Calculated properties

Compound; Symmetry; Case; Functional; Result; observed
Ni2Mn3O8; C2/m; -; DFT (PBE); "highest magnetic moment on any atom 2.35 Bohr magnetons; Js 0.45 T; FM stabilisation energy against the most favourable competing order -140 meV per magnetic atom"; -
BeMnCl4; I-4; -; constrained RPA (on PBEsol's bands without spin); "Hubbard parameter U of the frontier d bands in the constrained random-phase approximation 4.7 eV; JH (cRPA, frontier d bands) 0.47 eV; U/W (cRPA, frontier d bands) 7.80; energy needed to transfer an electron from one ion to another, normalized by its orbitals' broadening from hopping 22.93"; -
triclinic Li2MgBeH6; P-1; -; HSE06 hybrid DFT; calculated minimum direct band gap 4.53 eV; -
orthorhombic ReCl4; Cmmm; -; r²SCAN+rVV10; "highest magnetic moment on any atom 0.97 Bohr magnetons; Js 0.00 T"; -
rhombohedral Cs2Cd3Sn2; R-3m; without spin polarization; r2SCAN meta-GGA; formation enthalpy -0.16 eV atom⁻¹; -
Ti2SnO6; P21/c; -; r2SCAN meta-GGA; formation enthalpy -2.81 eV atom⁻¹; -
cubic MgZnSi; F-43m; -; HSE06 hybrid DFT; net spin moment 0.00 Bohr magnetons per atom; -
hexagonal KSrCrF6; P6_3; -; r²SCAN+U; "mass per unit volume 4.00 g cm⁻³; decomposition energy ΔEd (compound minus competing phases) 32 meV per atom"; -
double perovskite Ca2MnReO6; -; -; r2SCAN meta-GGA; "highest magnetic moment on any atom 3.93 Bohr magnetons; Js 0.00 T; FM stabilisation energy against the most favourable competing order -22 meV per magnetic atom"; ordered moment 4.35 μB (monoclinic double perovskite, for Mn, 2 K, neutron powder diffraction)
tetragonal Cu2HgSiS4; I-4; -; r²SCAN+rVV10; net spin moment 0.00 Bohr magnetons per atom; -
cubic RuTe2; -; -; r2SCAN meta-GGA; "mass per unit volume 8.85 g cm⁻³; decomposition energy ΔEd (compound minus competing phases) 11 meV per atom; atomisation energy per atom 4.00 eV atom⁻¹"; density 9.066 g/cm³ (pyrite)
triclinic Nb3SeBr5; P-1; without spin polarization; r²SCAN+D4; calculated bandgap energy 0.55 eV; -
tetragonal Ni5Ga6; P4/mmm; -; r2SCAN meta-GGA; K0 158 GPa; -
orthorhombic PdPt4Ga3; Cmmm; -; DFT (PBE); net spin moment 0.00 Bohr magnetons per atom; -
monoclinic Pd2IBrCl2; Pc; -; HSE06 hybrid DFT; calculated minimum direct band gap 1.75 eV; -
hexagonal CsNaTe; P6_3/mmc; -; r2SCAN meta-GGA; "mass per unit volume 3.69 g cm⁻³; decomposition energy ΔEd (compound minus competing phases) 59 meV per atom; atomisation energy per atom 2.52 eV atom⁻¹"; -
hexagonal Dy2Mg2AuGe3; P6_3/mmc; -; r2SCAN meta-GGA; cell volume per atom 22.2 Å3/atom; -
rhombohedral KHg4As3; R-3m; -; r2SCAN meta-GGA; formation enthalpy -0.07 eV atom⁻¹; -
orthorhombic SrNi3Cu2Si3; Cmcm; -; r2SCAN meta-GGA; net spin moment 0.00 Bohr magnetons per atom; -
monoclinic Y8Fe2As9; C2/m; -; DFT (PBE); "highest magnetic moment on any atom 2.41 Bohr magnetons; Js 0.00 T; magnitude of the spin polarisation P at the Fermi energy 0.0 %; FM stabilisation energy against the most favourable competing order -97 meV per magnetic atom"; -
orthorhombic Rb2MnTiCl6; Pmma; -; r²SCAN+U+rVV10; net spin moment 0.00 Bohr magnetons per atom; -
rhombohedral Pb2FeOsO6; R3; -; r²SCAN+rVV10; "mass per unit volume 10.18 g cm⁻³; atomisation energy per atom 5.05 eV atom⁻¹"; -
Na2V4O9; P4/n; -; r²SCAN+U+rVV10; "mass per unit volume 3.38 g cm⁻³; decomposition energy ΔEd (compound minus competing phases) 89 meV per atom"; -
TiCl3; P-1; -; rev-vdW-DF2; cell volume per atom 22.6 Å3/atom; TiCl3 (R-3): volume 24.04 Å³/atom (diffraction)